rutile MgF2 [P42/mnm] by GW (G₀W₀@PBE) => calculated smallest direct gap 11.50 eV; vs observed: band gap = 12.2 eV
monoclinic Cu$_2$B$_2$S$_3$Se [Pc], +1.5% uniaxial strain along [100] by r2SCAN meta-GGA => calculated band gap 1.86 eV
orthorhombic LuNiIn$_2$ [Cmcm] by PET-OMat-S (machine-learned potential) => volume 20.3 Å³/atom
CuPdAu7 [P-31m] by AM05 (remark: doubtful: it includes the strain energy of another functional's geometry) => energy relative to the P312 order 8.108 meV/atom
Ti3Cr5 [Im-3m] by DFT (PBEsol) (remark: doubtful) => density of states within about 0.2 eV of the Fermi level 1.412 states/eV per atom, spin polarisation near the Fermi level -27.40 %, largest spin moment on one atom 0.616 μB
cubic Hf$_3$Al [Pm$\bar{3}$n] by r2SCAN meta-GGA => energy of formation -0.16 eV/atom
triclinic C$_{20}$H$_{10}$F$_8$O$_4$ [P$\bar{1}$] by DFT-LDA (remark: doubtful: it includes the strain energy of another functional's geometry) => energy of formation -0.59 eV/atom
tetragonal MnFe$_2$PtPd$_2$ [P4mm] by HSE03 => calculated band gap 0.00 eV
monoclinic ZrTiW$_2$C$_3$ [Cm] by r2SCAN meta-GGA => energy of formation -0.59 eV/atom
rhombohedral Na$_3$InCl$_6$ [R3] by PBEsol+SOC => calculated band gap 3.62 eV
TiAlO₃ [Pnma, orthorhombic], ε_[010] = +3%, uniaxial by r2SCAN meta-GGA => volume 9.1 Å³/atom
tetragonal CaBiSe$_2$F [P4/nmm] by SevenNet-l3i5 (machine-learned potential) => shear modulus (Hill average) 17.33 GPa, Young's modulus (Hill average) 46.18 GPa, elastic constant C11 85.36 GPa, elastic constant C12 47.87 GPa, elastic constant C13 25.64 GPa, elastic constant C33 59.46 GPa
A15 Ta by HSE06 hybrid DFT => volume 18.5 Å³/atom; vs observed: Ta (P-421m): volume = 18.41 Å³/atom (diffraction)
hexagonal Au$_2$Pb$_3$ [P6$_3$/mmc], -0.5% biaxial strain in the (0001) plane by r2SCAN meta-GGA => strain normal to the (0001) plane 0.781 %
trigonal AgScS$_2$ [P3m1] by PET-OMat-S (machine-learned potential) => bulk modulus 68 GPa
Ruddlesden-Popper Ba$_2$ZrO$_4$ [I4/mmm], +3% uniaxial strain along [001], other dimensions held by HSE06+BSE (remark: doubtful: the reference from which the result counts may be unsound) => binding energy of the lowest direct exciton 0.490 eV